PBEsol predicts that ReO3-type O3W (biaxial ε_∥ = -0.75%, (001) plane) (remark: without LO-TO splitting) has an ω_max(Γ) of 604 1/cm.

PBEsol gives BGaP2 (#156) (biaxial ε_∥ = -1%, (0001) plane) a frequency of the lowest Γ-point optical mode (negative values denote imaginary frequencies) of 113.3 1/cm.

r2SCAN gives cubic GeMg2 a formation energy from the elements of -0.35 eV atom⁻¹. As measured, it has a formation enthalpy of -115 kJ/mol.

LDA gives MnNiPdPt (#47) (pressure: 4 GPa) a net magnetic moment μ of 1.15 μB/atom.

PET-OMAD-S+D3(BJ) (machine-learned potential) predicts that Al3SSe2 (#8) (remark: without LO-TO splitting) has an ω_max(Γ) of 471 1/cm.

SevenNet-l3i5 (machine-learned potential) predicts that AuCl2Cu (#123) (remark: doubtful: it relaxed to a cell whose proportions differ from the given one's by over 8%) has a formation energy from the elements of -0.04 eV atom⁻¹.

LDA predicts that AgBr (Fm-3m) (on the lattice of AgCl) has a mean nearest-neighbour (NN) spacing of 2.677 Å and an average Br-site bond length (6 nearest neighbors) of 2.677 Å.

r2SCAN predicts that CrO6W (#103) has an average volume per atom of 12.6 Å^3/atom.

PBEsol gives O6SrTi2Zr (#123) a frequency of the lowest Γ-point optical mode (negative values denote imaginary frequencies) of -140.5 1/cm.

PBE predicts that MgGeN2 (R3m) has a calculated E_gap of 0.27 eV. When MgGeN2 (Pna21) is measured, the band gap is 4.28 eV (film, optical transmittance).

PBEsol gives wurtzite CSi (+1.5% biaxial strain parallel to (10-10), zero out-of-plane strain) a frequency of the lowest Γ-point optical mode (negative values denote imaginary frequencies) of 253.2 1/cm, an orientationally averaged electronic relative permittivity ε_r,∞ of 7.252 and a static refractive index n(0) averaged over directions of 2.693. In the lab, unstrained CSi (2H, P63mc) shows an electronic permittivity of 6.84 (along c) and a refractive index of 2.6686 (at 500 nm).

LDA gives NiRb2Te2 (#71) (applied [100]–[010] shear of +1.5%) (remark: without LO-TO splitting) an ω_max(Γ) of 255 1/cm.

PBE predicts that a nanosheet of NbReS6W (biaxial strain ε_∥ = +2.4%) has a conduction-band effective mass of 1.17 m0.

r2SCAN predicts that F6Rb2Th (#189) (fixed K2ThF6 cell) has a mean nearest-neighbour (NN) spacing of 2.399 Å and an average Rb-site bond length (9 nearest neighbors) of 2.786 Å.

PBEsol gives Mo2TaW (#35) a DOS within ~0.2 eV of E_F of 0.433 states/eV per atom, a mean carrier speed at the Fermi energy of 7.097 10⁵ m/s, a directionally averaged bare plasma frequency of 6.961 eV and a direction-averaged resistivity scaling figure of merit (ρ_0λ) of 8.989 10⁻¹⁶ Ω m².

PET-OMAD-S+D3(BJ) (machine-learned potential) gives CuPt-ordered AsIn2P (biaxial ε_∥ = -1.5%, (0001) plane) a frequency of the lowest Γ-point optical mode (negative values denote imaginary frequencies) of 42.11 1/cm.

PBE gives C2FV3 (#115) (biaxial ε_∥ = -2.4%, (001) plane) a length of lattice vector a of 2.711 Å, a cell length c of 8.236 Å, a ρ_calc of 5.374 g/cm3, a mean nearest-neighbour (NN) spacing of 2.094 Å, a d_min(V–first shell) of 2.061 Å and a distance from V to its farthest first-shell neighbor of 2.212 Å.

PET-OMat-S (machine-learned potential) predicts that Sn2Pb5Si (P3m1) has a frequency of the lowest Γ-point optical mode (negative values denote imaginary frequencies) of 12.09 1/cm.

SevenNet-0+D3(BJ) (machine-learned potential) predicts that AlGa3In2P6 (#156) has a frequency of the lowest Γ-point optical mode (negative values denote imaginary frequencies) of 34.93 1/cm.

LDA predicts that a sheet of MoPtS4 has a DOS within ~0.2 eV of E_F of 0.789 states/eV per atom.

LDA gives N2Rb2TeZn3 (#191) a formation energy from the elements of -0.26 eV atom⁻¹.

HSE06 gives a nanosheet of ClOV a largest local magnetic moment (spin contribution) of 1.514 Bohr magnetons.

PBE+D3 gives AsIn2N (#156) (biaxial ε_∥ = -1%, (0001) plane) a DOS within ~0.2 eV of E_F of 0.209 states/eV per atom, a strain energy of 1.840 meV atom⁻¹ and a mean in-plane stress (negative in compression) of -1.271 GPa.

GW (G0W0@PBE) gives HfO4Si (#119) a calculated direct band gap of 6.082 eV.